At the DFT-PBEsol level, Al5P4Sb [I-4m2] shows a V/N of 22.0 Å³ per atom.
According to SG4, Sr2Ag3In [Cm] has an E_f of -0.27 eV/atom.
At the DFT-PBEsol level, Ga3AlPSb3 [Pmm2] shows an E_f of -0.17 eV/atom.
At the DFT (r2SCAN) level, LaScNi2Sn2 [P-3m1] (at 3 GPa) shows a lowest Γ-point phonon frequency excluding acoustic modes (imaginary reported as negative) of 95.41 1/cm.
According to PET-OMat-S (machine-learned potential), Ag4CaBi2 [R-3m] has a V/N of 23.8 Å³ per atom.
According to DFT-PBEsol, Li4RaSb2 [R-3m] has a V/N of 24.8 Å³ per atom.
According to hybrid DFT (HSE06), NbCo3Al2 [P4/mmm] (at 5 GPa) has a calculated band gap Eg of 0.00 eV.
According to DFT-PBEsol, D022 NbAl3 ((110) plane strained biaxially by -2.4%) (remark: without LO-TO splitting) has a maximum zone-center phonon frequency (no LO-TO splitting) of 404 1/cm.
At the PET-OMat-S+D3(BJ) (machine-learned potential) level, rhombohedral WS2 (+1.2% shear deformation between [11-20] and [1-100]) (remark: without LO-TO splitting) shows a maximum zone-center phonon frequency (no LO-TO splitting) of 425 1/cm. When unstrained WS2 (P63/mmc) is measured, the highest zone-centre phonon is 438.3 cm⁻¹ (powder, 300 K, infrared reflectance).
At the DFT (r2SCAN) level, SnSi6C7 [R3m] shows a lowest Γ-point phonon frequency excluding acoustic modes (imaginary reported as negative) of 86.78 1/cm, an average lattice thermal conductivity at 300 K of 154.5 W m-1 K-1, a phonon thermal conductivity κph in the plane normal to c at 300 K of 202.2 W m-1 K-1, a κL along the c axis at 300 K of 59.10 W m-1 K-1 and a Tr(κL)/3 at 300 K with zero isotopic mass variance of 191.0 W m-1 K-1.
At the PET-OMAD-S (machine-learned potential) level, GaBP2 [P3m1] ((10-10) plane strained biaxially by +1.6%) shows a strain energy Es of 5.922 meV/atom and a mean biaxial stress (tension positive) of 3.719 GPa.
At the r2SCAN+rVV10 level, BaSrCu2Cr2As4 [C222] (remark: doubtful: it includes the strain energy of another functional's geometry) shows an energy of mixing ΔE_mix (reference states: BaCuCrAs2 and SrCuCrAs2, both in space group I-4m2) of 5.427 meV/atom.
According to HSE06+D3(BJ), Tl2Ga2STe3 [P3m1] has a V/N of 29.7 Å³ per atom.
According to DFT (r2SCAN), CaY2Au3 [P4/mmm] has a calculated band gap Eg of 0.00 eV.
At the SCAN level, HfNbAg [P4/nmm] shows a DOS within ~0.2 eV of EF of 0.782 states/eV per atom.
According to PET-MAD-S 1.6 (machine-learned potential), W6MoRh [Cmmm] has an isotropic shear modulus μ (Hill approximation) of 118.5 GPa, a Young's modulus (Voigt–Reuss–Hill average) of 306.8 GPa, a ν_VRH of 0.294, a polycrystalline longitudinal sound velocity of 4.841 km/s, a polycrystalline transverse sound velocity of 2.615 km/s and a θD from elastic constants of 347.9 K.
At the DFT-PBEsol level, Co5NiAl2 [I4/mmm] shows a ν_VRH of 0.365, a polycrystalline longitudinal sound velocity of 6.100 km/s, a polycrystalline transverse sound velocity of 2.813 km/s and a θD from elastic constants of 424.5 K.
At the r2SCAN+D3(BJ)-ATM level, SrZnO2 [Pnma] shows a V/N of 13.6 Å³ per atom. In the lab, it shows a volume of 13.90 Å³/atom (diffraction).
At the r2SCAN+D3(BJ)-ATM level, MgLi2TiSe4 [I-4] (remark: doubtful: it includes the strain energy of another functional's geometry) shows an E_f of -1.34 eV/atom.
According to hybrid DFT (HSE06), cubic CaNbO3 has a DOS within ~0.2 eV of EF of 0.201 states/eV per atom, an isotropic shear modulus μ (Hill approximation) of 74.98 GPa, a Young's modulus (Voigt–Reuss–Hill average) of 199.9 GPa, an elastic stiffness c11 of 410.9 GPa, an elastic stiffness c12 of 93.22 GPa and an elastic stiffness c44 of 42.96 GPa.
According to r2SCAN+rVV10, In2Al2Te3S3 [Cm] has an electron band mass of 0.59 m_0.
At the HSE06+D3 level, LaFI2 [P63/mmc] shows a unit-cell parameter a of 4.285 Å, a c lattice constant of 16.07 Å, a mass density of 5.352 g/cm3 and a mean nearest-neighbor separation of 2.897 Å.
According to DFT (r2SCAN), Sc2O2S [P-3m1] has an electron band mass of 0.80 m_0.
At the MACE-MPA-0+D3(BJ) (machine-learned potential) level, 2-MnP4 [P-1] ((010) plane strained biaxially by +1%) shows a V/N of 14.0 Å³ per atom. In experiments on unstrained MnP4 (P-1), the volume is 14.61 Å³/atom (diffraction).